Calculated properties

| compound | space group | case | theory | remark | result | experiment |
|---|---|---|---|---|---|---|
| La6CO5 | C2/m | (010) surface, 5.5 Å film | r2SCAN+D3(BJ)-ATM | - | mean density of states in a window of roughly ±0.2 eV centred on E_F 0.833 states/eV per atom | - |
| Hf5N4 | I4/m, No. 87 | (100)-oriented surface, 10.6 Å slab | r2SCAN meta-GGA | - | ⟨d_NN⟩ 2.157 angstrom; slab thickness between the outermost nuclei 9.877 angstrom; min. internuclear distance 2.069 angstrom | - |
| BiIn4 | C2/m, No. 12 | (001)-oriented surface, 11.0 Å slab | DFT-LDA | doubtful: it includes the strain energy of another functional's geometry | surface energy per unit area 0.5 J m-2 | - |
| LaBaTe2 | P6_3/mmc, No. 194 | neutral interstitial lanthanum (La_i), calculated in a cell of 32 atoms | HSE06 hybrid DFT | - | mean density of states in a window of roughly ±0.4 eV centred on E_F 0.443 states/eV per atom | - |
| PdRh2Si2 | P4/mbm, No. 127 | (100)-oriented surface, 13.8 Å slab | r2SCAN meta-GGA | - | ⟨d_NN⟩ 2.436 angstrom; slab thickness between the outermost nuclei 12.44 angstrom; min. internuclear distance 2.386 angstrom | - |
| triclinic W2La2O9 | - | barium-for-tungsten substitution (Ba_W) (5-fold site), site fraction 1/4 | r2SCAN meta-GGA | doubtful | substitution energy 8.3 eV | - |
| Rh2Mg | P6_3/mmc, No. 194 | (10-10)-oriented surface, 13.2 Å slab | HSE06 hybrid DFT | doubtful: it includes the strain energy of another functional's geometry | surface energy per unit area 1.6 J m-2 | - |
| Lu3La5Si8O28 | P1, No. 1 | - | GGA-PBEsol | - | static dielectric constant ε_0 13 | - |
| Sc6Y2Sb7As | Imm2, No. 44 | - | r2SCAN meta-GGA | - | ρ 5.486 g cm⁻³; ⟨d_NN⟩ 2.904 angstrom; cell length a 8.377 angstrom; b-axis length 11.87 angstrom; c 8.371 angstrom; mean bond length at the Sb site for 6-fold coordination 2.976 angstrom | - |
| Y3Se2S2 | C2/m, No. 12 | (001)-oriented surface, 20.4 Å slab | r2SCAN meta-GGA | - | work function Φ 3.8 eV | - |
| Cu3Mn3Se8 | R-3m, No. 166 | - | optB86b-vdW | - | mean density of states in a window of roughly ±0.4 eV centred on E_F 0.588 states/eV per atom; spin polarisation in the vicinity of the Fermi level -14.65 %; largest on-site spin moment 2.535 Bohr magnetons | - |
| tetra-auricupride (CuAu) | - | manganese-for-copper substitution (Mn_Cu), site fraction 1/16 | optB88-vdW | doubtful: it includes the strain energy of another functional's geometry | substitution energy 0.2 eV | - |
| IrLaGe2Si | I4mm, No. 107 | (100)-oriented surface, 8.8 Å slab | r2SCAN+SOC | - | work function Φ 4.2 eV | - |
| ZrVSe4 | P21 | (001) surface, 13.1 Å film | r2SCAN meta-GGA | - | work function Φ 4.8 eV | - |
| Al5Rh4Ir | P4/mmm, No. 123 | - | SevenNet-l3i5 (machine-learned potential) | - | E_form -1.1 eV per atom | - |
| Ir8Fe | I4/mmm, No. 139 | - | GGA-PBEsol | - | net magnetization 0.2 μB/atom | - |
| PtNiLa2O6 | C2/m, No. 12 | - | r2SCAN meta-GGA | not the ground state | largest on-site spin moment 1.619 Bohr magnetons | - |
| SrRhNiGa2 | I-4m2 | (100) surface, 4.1 Å film | GGA-PBEsol | - | surface energy per unit area 1.2 J m-2 | - |
| Ta2Nb | - | (10-10) film, about 12 Å thick ({211} on the underlying cubic axes), with Cr for the outermost Ta | PBEsol+DMFT | - | largest lasting magnetic moment of any d shell in the paramagnetic regime 3.311 Bohr magnetons; max. d-shell μ_inst 3.644 Bohr magnetons | - |
| Zn3Cd4SeTe6 | R3m, No. 160 | neutral tellurium vacancy (V_Te) (site 4 of 6), relative to the pure elements, supercell of 42 atoms | HSE06 hybrid DFT | doubtful: it includes the strain energy of another functional's geometry | energy of formation 2.6 eV | - |
| Hg2Cd3S4Se | F222, No. 22 | zinc-for-cadmium substitution (Zn_Cd) (site 2 of 2), site fraction 1/9 | LC-ωPBE | - | theoretical widest gap in the density of states around E_F 5.711 eV; theoretical HOMO-LUMO gap 5.711 eV | - |
| Mo3V | Immm, No. 71 | (010)-oriented surface, 6.5 Å slab | HSE06 hybrid DFT | doubtful | mean density of states in a window of roughly ±0.2 eV centred on E_F 0.775 states/eV per atom | - |
| zinc-blende CdS | F-43m | - | GGA-PBEsol | - | theoretical band gap E_g 1.0 eV | band gap = 2.5 eV (cubic, 298 K) |
| AlCo2U2 | P4/mbm, No. 127 | iron-for-cobalt substitution (Fe_Co), site fraction 1/12 | DFT-LDA | doubtful: it includes the strain energy of another functional's geometry | substitution energy -0.1 eV | - |
| In6PAs5 | R3 | neutral As-on-In antisite (site 4 of 4), 48-atom cell | optB86b-vdW | - | cell spin magnetic moment 0.003 Bohr magnetons; largest on-site spin moment 0.000 Bohr magnetons | - |
| MnFe2Co3 | P4/mmm | (101) surface, 10.7 Å film | r2SCAN meta-GGA | doubtful | spin polarisation in the vicinity of the Fermi level 10.48 % | - |
| Sn4HfS3Se7 | P3m1, No. 156 | iron-for-tin substitution (Fe_Sn) (site 3 of 4), site fraction 1/12 | rVV10 | doubtful: the moment doesn't fit the electron count, so bands are partly filled on this k-mesh | theoretical HOMO-LUMO gap 0.000 eV | - |
| MgGe2I6 | C2/m | - | DFT-LDA | doubtful: it includes the strain energy of another functional's geometry | E_form -0.9 eV per atom | - |
| Pt3Te8 | R-3, No. 148 | (0001)-oriented surface, 3.6 Å slab | r2SCAN meta-GGA | - | ⟨d_NN⟩ 2.554 angstrom; slab thickness between the outermost nuclei 1.640 angstrom; min. internuclear distance 2.513 angstrom | - |
| Co3Al2NiPt4 | Amm2, No. 38 | - | PET-OMat-S (machine-learned potential) | doubtful: the cell and its end members may not have kept one structure | mixing enthalpy with respect to Cmmm Pt4NiAl5 and Cmmm Pt4NiCo5 -41.20 meV/atom | - |
| α-lithium magnesium nitride | F-43m, No. 216 | - | r2SCAN+rVV10 | - | theoretical band gap E_g 3.0 eV | LiMgN (alloy, Fm-3m): band gap = 3.2 eV (photoacoustic spectroscopy) |
| zircon-type hafnium orthosilicate | - | sodium-for-hafnium substitution (Na_Hf), 25% Na doping | PBEsol+SOC | - | theoretical widest gap in the density of states around E_F 4.523 eV; theoretical HOMO-LUMO gap 0.000 eV | undoped HfSiO4 (amorphous): band gap = 6.0 eV |